Simulation summary

[PET-OMAD-S (machine-learned potential)] α-BeO, at 6 GPa: isotropic shear modulus μ (Hill approximation) = 150.0 GPa, Young's modulus E in the Hill approximation = 371.3 GPa, C11 = 450.6 GPa, C12 = 148.9 GPa, C13 = 99.87 GPa, C33 = 525.9 GPa; vs experimental value: BeO (P63mc) at ambient pressure: shear modulus 143 GPa (ceramic, not fully dense, 2.84 g/cm3, ultrasonic velocity), Young's modulus 352 GPa (ceramic, 99.5% BeO), C11 460.6 GPa (single crystal, 300 K); BeO (bromellite, P63mc) at ambient pressure: C12 127 GPa, C33 494 GPa; BeO (wurtzite, P63mc) at ambient pressure: C13 88.5 GPa (298 K, ultrasonic)
[DFT (PBEsol)] zincblende ZnSe (F-43m): isotropic shear modulus μ (Hill approximation) = 28.71 GPa, Young's modulus E in the Hill approximation = 75.19 GPa, ΔE relative to the WZ phase = -4.43 meV per atom, VRH Poisson's ratio = 0.309, polycrystalline longitudinal sound velocity = 4.401 km/s; vs experimental value: shear modulus 29.1 GPa, Young's modulus 67 GPa (zincblende), Poisson's ratio 0.28 (sphalerite, CVD material), longitudinal speed of sound 4.37 km/s
[DFT (PBEsol)] Na2LiRh3O6 (C2/m): isotropic shear modulus μ (Hill approximation) = 65.18 GPa, Young's modulus E in the Hill approximation = 167.3 GPa, highest Γ-point phonon frequency of the simulation cell = 557.6 cm⁻¹, mixing enthalpy with respect to R-3m NaRhO2 and R-3m LiRhO2 = 14.66 meV per atom, VRH Poisson's ratio = 0.283, polycrystalline longitudinal sound velocity = 5.924 km/s
[DFT (PBEsol)] cubic B4SbP3 (P-43m): isotropic shear modulus μ (Hill approximation) = 132.3 GPa, Young's modulus E in the Hill approximation = 305.6 GPa, highest Γ-point phonon frequency of the simulation cell = 787.8 cm⁻¹, mixing enthalpy with respect to F-43m BP and F-43m BSb = 115.0 meV per atom, VRH Poisson's ratio = 0.155, calculated Vickers hardness (empirical relation) = 19.98 GPa